Simulation summary

Formula; Symmetry; System; Theory; Result; lab value
Mg2Cd3Sn3O8; C2; -; DFT-r2SCAN; "lattice parameter a 7.124 Å; unit cell dimension b 8.275 Å; unit-cell parameter c 8.058 Å; crystallographic density Dx 6.082 g cm⁻³; average nearest-neighbor distance ⟨dNN⟩ 2.062 Å; angle between the a and c axes of the conventional cell 90.21 deg"; -
Rb2CuVO4; Cmc21, #36; -; PBE+U; "lattice parameter a 5.998 Å; unit cell dimension b 12.17 Å; unit-cell parameter c 8.068 Å"; -
rocksalt strontium oxide; Fm-3m, #225; -; DFT-PBE; "lattice parameter a 5.205 Å; crystallographic density Dx 4.880 g cm⁻³; average nearest-neighbor distance ⟨dNN⟩ 2.603 Å"; a = 5.16 Å (powder, X-ray diffraction), density = 5.1 g/cm³ (cubic, 298 K)
BaLaFe4O7; P63mc; -; PBE+U; "lattice parameter a 6.632 Å; unit-cell parameter c 10.79 Å"; -
NiZnN2Cl2; Amm2, #38; -; rev-vdW-DF2; "lattice parameter a 3.415 Å; unit cell dimension b 3.294 Å; unit-cell parameter c 16.21 Å; crystallographic density Dx 4.062 g cm⁻³; average nearest-neighbor distance ⟨dNN⟩ 1.994 Å"; -
GaAl5N4As2; P3m1; +1.5% biaxial strain in the (0001) plane; DFT-PBE; "lattice parameter a 3.450 Å; unit-cell parameter c 17.06 Å; crystallographic density Dx 3.875 g cm⁻³; average nearest-neighbor distance ⟨dNN⟩ 2.014 Å; shortest As–neighbor distance in the first coordination shell 2.334 Å; longest As bond length in the first coordination shell 2.496 Å"; -
CrNb2CN2; Immm, #71; biaxially strained by +1.2% in the (001) plane; DFT-PBEsol; "lattice parameter a 3.101 Å; unit cell dimension b 4.334 Å; unit-cell parameter c 9.108 Å; crystallographic density Dx 7.539 g cm⁻³; average nearest-neighbor distance ⟨dNN⟩ 2.121 Å; shortest N–neighbor distance in the first coordination shell 2.103 Å"; -
Pb3S2Se; P-3m1, #164; -; DFT-PBEsol; "lattice parameter a 4.220 Å; unit-cell parameter c 10.33 Å; crystallographic density Dx 7.969 g cm⁻³; average nearest-neighbor distance ⟨dNN⟩ 2.970 Å"; -